First-principles data

AlNi5Se2 (#139), biaxial ε∥ = +1.5%, (001) plane
functional: rev-vdW-DF2
volume: 15 Å³/atom

Mn2B3 (#63), ISPIN = 1
functional: DFT-PBEsol
volume: 7 Å³/atom

TiCu2Rb2S4 (#132)
functional: DFT-PBEsol
volume: 22 Å³/atom
experimental value: volume 22.95 Å³/atom (153 K, diffraction)

La2SiBr2 (R-3m)
functional: optB88-vdW
shear modulus (Hill average): 15.36 GPa
Young's modulus (Hill average): 38.76 GPa
elastic constant C11: 69.32 GPa
elastic constant C12: 19.47 GPa
elastic constant C13: 14.18 GPa

Zr4C2PSe (#187)
functional: DFT (LDA)
remark: doubtful: it includes the strain energy of another functional's geometry
formation energy: -1.3 eV/atom

ordered PbSe0.5Te0.5, isolated sheet
functional: DFT (r2SCAN)
electron effective mass: 0.21 m_e

Zr2Hf2S5Te3 (#6), uniaxial strain ∥ [001]: -2.4%
functional: r²SCAN+D3(BJ)
computed band gap: 0.0 eV

Ag2GeS3 (#9), biaxial ε∥ = +3%, (001) plane
functional: DFT (r2SCAN)
volume: 23 Å³/atom
experimental value: unstrained Ag2GeS3 (Cmc21): volume 22.06 Å³/atom (diffraction)

B2 LaAg
functional: DFT (r2SCAN)
formation energy: -0.3 eV/atom

AlW6Nb (#123)
functional: MACE-MPA-0 (machine-learned potential)
lowest optical phonon at the zone centre (negative if imaginary): 107.1 cm⁻¹

TiK2PoO6 (#225)
functional: DFT (r2SCAN)
bulk modulus: 150 GPa

HgZn3Pt4Zr8 (#71), biaxial ε∥ = +3%, (001) plane
functional: r²SCAN-L
density of states within about 0.4 eV of the Fermi level: 0.854 states/eV per atom